Computed values

DFT (PBEsol) run on tetragonal LiO in P42/mnm, no. 136, uniaxial [100] strain of +0.8% finished: atomic volume = 9.6 Å^3/atom; vs expt.: unstrained LiO (P63/mmc): volume 8.47 Å³/atom (diffraction)
DFT (r2SCAN) run on Ta4Pt in I4/m finished: lattice parameter along the a axis = 7.135 Å, length of lattice vector c = 3.412 Å, calculated density = 17.57 g/cm^3, average nearest-neighbor distance = 2.823 Å, average distance d_avg from Ta to the 14 nearest atoms = 3.015 Å
hybrid DFT (HSE06) run on triclinic AgGeSiAsP2 in P1, no. 1 (remark: doubtful) finished: computed bandgap energy = 0.22 eV
PET-OMat-S (machine-learned potential) run on rhombohedral MnFeF6 in R-3, no. 148 (remark: not the ground state; without LO-TO splitting) finished: maximum zone-center phonon frequency (no LO-TO splitting) = 574 1/cm
r2SCANh+SOC run on rhombohedral Ga7PAs5Sb in R3m, no. 160 finished: computed bandgap energy = 0.36 eV
PET-OMAD-S (machine-learned potential) run on Hf3Ti3In2 in C222 finished: K0 = 109 GPa
BEEF-vdW run on MnAlSn in I4mm finished: atomic volume = 15.7 Å^3/atom
PET-OMat-S (machine-learned potential) run on Pb3Si2C3 in Fmm2 (remark: without LO-TO splitting) finished: maximum zone-center phonon frequency (no LO-TO splitting) = 881 1/cm